DFT results

Compound	Symmetry	Functional	Remark	Calculated electronic band gap [eV]	experiment
Ra$_{2}$CdAs$_{2}$	Ibam	HSE06	-	1.21	-
Al$_{2}$(BO$_{3}$)F$_{3}$	P321	HSE06	-	8.87	-
SnS	Cmc2$_{1}$	HSE06	-	1.40	SnS (Pnma): band gap 1.06 eV (single crystal, 300 K, indirect, XPS and IPES)
Hf$_{6}$Al$_{2}$O	I4/mmm	r²SCAN	-	0.00	-
Cs$_{2}$Cr$_{2}$Cl$_{5}$F	C2	r2SCAN+U+rVV10	-	0.97	-
BiSb$_{2}$S$_{2}$	C2/m	HSE06	-	0.58	-
NiMnSe2	Pmma	r2SCAN+rVV10	-	0.19	-
KOCN	R3m	DD-r2SCANH	-	8.67	-
CaSm$_{2}$BeO$_{5}$	Pnma	HSE06	4f levels left out	4.54	-
hexagonal Y(OH)$_{3}$	P6$_{3}$/m	HSE06	-	5.59	-
TiSnF$_{8}$	Pmn2$_{1}$	r2SCAN+rVV10	-	4.19	-
KCu$_{3}$S$_{2}$	C2/m	an optimally tuned hybrid with spin-orbit coupling	-	1.78	band gap 1.46 eV (powder, UV-vis absorption)
Ba$_{2}$Rh$_{2}$Ir$_{2}$B	Imm2	r²SCAN	-	0.00	-
GaAlN$_{2}$	P3m1	HSE06	-	4.25	-
MgBeP$_{2}$O$_{7}$	P1	HSE06	-	7.48	-
pyrite-type PtAs$_{2}$	-	HSE06	-	0.68	band gap 0.8 eV (thermal gap)